Ge2SbAlTe5 [P3m1], P3m1 order with 10% unlike pairs by rev-vdW-DF2 → formation energy -0.2 eV per atom
Al1 Ga1 O3 [R3c, no. 161] by LAK → calculated direct band gap 4.974 eV; vs measured: Al1 Ga1 O3 (alloy, R-3c): band gap 6.45 eV (film, XPS energy-loss onset)
C1 N1 Nb1 Ta1 [P3m1, no. 156], -1.2% biaxial strain in the (10-10) plane by PBEsol → minimum optical phonon frequency ω_min at the Γ point (imaginary modes negative) 93.38 cm-1
Al3 O6 Sc1 [R3, no. 146] by PBEsol → formation energy -3.2 eV per atom
Ti2V2Si3Ge [Pm], -2.4% uniaxial strain along [100] by r2SCAN → calculated bandgap 0.0 eV
InGa2PAs2 [P3m1], +3% uniaxial strain along [11-20] by PET-OMat-S (machine-learned potential) → atomic volume 25 Å³ per atom
rutile ZnF2 [P42/mnm] by PET-OMAD-S (machine-learned potential) → atomic volume 12 Å³ per atom; vs measured: volume 11.56 Å³/atom (diffraction)
Ge1 Mg1 O6 Si1 Zn1 [R3, no. 146], +1% uniaxial strain along [0001], other dimensions held by rigid-ion Morse (force field) → elastic strain energy 0.984 meV per atom, uniaxial stress (+ tensile, − compressive) 3.302 GPa
Nowotny–Juza LiZnP, +2.25% uniaxial strain along [110], other dimensions held by WC → electron band mass 0.32 m₀
Cd1 K4 P2 [R-3m, no. 166] by PBEsol → atomic volume 35 Å³ per atom
C3 Ge2 Si5 [I-4m2, no. 119], -0.8% biaxial strain in the (001) plane by PBEsol → atomic volume 14 Å³ per atom
SnGeSeTe, sheet, -0.8% uniaxial strain along a shortest lattice vector by rev-vdW-DF2 → calculated bandgap 0.5 eV